TiMoS3 (space group P21/m) (-2.25% biaxial strain in the (001) plane) was studied in r2SCAN, where its volume per atom equals 16.4 Å³/atom.
B2 AuZn (space group Pm-3m) was studied in PBE, where its volume per atom equals 16.2 Å³/atom. When it is measured, the volume is 16.23 Å³/atom (diffraction).
Within MACE-MPA-0+D3(BJ) (machine-learned potential), chalcopyrite CuInSe2 (remark: without LO-TO splitting) is found to have a top zone-centre optical mode of 214 cm⁻¹. Experimentally, it has a highest zone-centre phonon of 212 cm⁻¹ (unpolarised far-infrared reflectivity).
orthorhombic Cd3PBi (space group Pmm2) was studied in PBEsol, where its ρ equals 7.050 g cm⁻³, its average distance from each atom to its closest neighbor equals 2.725 Å, its a-axis length equals 4.247 Å, its lattice parameter b equals 4.606 Å, its unit cell dimension c equals 6.950 Å and its average distance from the Bi site to its 6 nearest neighbors equals 2.978 Å.
Within PBE, orthorhombic Cd2SnO4 (space group Imma) (constrained to the Zn2SnO4 lattice) (remark: doubtful) is found to have a harmonic average of the effective mass of holes over crystal directions of 1.897 m_e.
Within LDA, a sheet of ordered BiSbSe0.5Te2.5 (remark: doubtful) is found to have an electron affinity χ of 4.50 eV.
Within HSE06, cubic ZrPtSi (space group F-43m) (constrained to the TiPtSi lattice) is found to have a computed energy gap of 2.03 eV.
Ga2Al3As5 (space group I-4m2) (+1.6% biaxial strain in the (001) plane) was studied in PBE, where its computed minimum vertical band gap equals 0.777 eV.